DFT results

When rhombohedral bismuth ferrite (R3c, No. 161) is calculated with DFT (PBEsol), the net magnetic moment is 0.00 μB/atom. In experiments on BiFeO3 (perovskite), the saturation moment per atom is 0.01 μB (in a saturating field, 5 K, weak ferromagnetism of canted antiferromagnet, epitaxial film, SQUID magnetometry).

When NaH6PO6 (P212121) (at 5 GPa) is calculated with r2SCAN meta-GGA, the lattice constant a is 5.910 Å, the lattice constant b is 6.898 Å, the density is 2.265 g/cm³, the mean distance to the nearest neighbour is 1.186 Å, the shortest distance from Na to its first shell of neighbours is 2.233 Å and the longest distance from Na to its first shell of neighbours is 2.322 Å. Experimentally, NaH6PO6 (P212121) at ambient pressure has a density of 1.91 g/cm³ (given as specific gravity). Experimentally, NaH6PO6 (P212121) has a = 6.606, b = 7.275, c = 11.384 Å (diffraction, on the paper's own axes).

We ran DFT (PBEsol) on BaYAgSe3 (Cmcm, No. 63) and found that its volume is 26.0 Å³/atom. In experiments on it, the volume is 26.36 Å³/atom (diffraction).

When LaZn2GeP (Cmcm, No. 63) is calculated with MACE-MPA-0 (machine-learned potential), the bulk modulus is 66 GPa.

When Ca4HfPtO8 (P2/m) is calculated with HSE06 hybrid DFT, the onset of strong absorption (10 per μm) is 5.035 eV, the reflectance at 589 nm is 11.75 %, the refractive index at 589 nm is 2.043, the extinction coefficient at 589 nm is 0.000, the refractive index at 193 nm is 2.249 and the extinction coefficient at 193 nm is 0.793.

When UCoSn5 (P4/mmm) is calculated with DFT-LDA, the net magnetic moment is 0.28 μB/atom.

When β-beryllium nitride ((0001)-plane biaxial strain: +3%) is calculated with rSCAN, the mean electron effective mass is 0.35 m_e.

When Ga2Al4N3P3 (Cm, No. 8) (+2% (100) biaxial strain, out-of-plane dimension fixed) is calculated with PET-OMAD-S (machine-learned potential), the energy relative to the unstrained cell is 10.05 meV/atom and the mean in-plane stress, positive in tension is 5.158 GPa.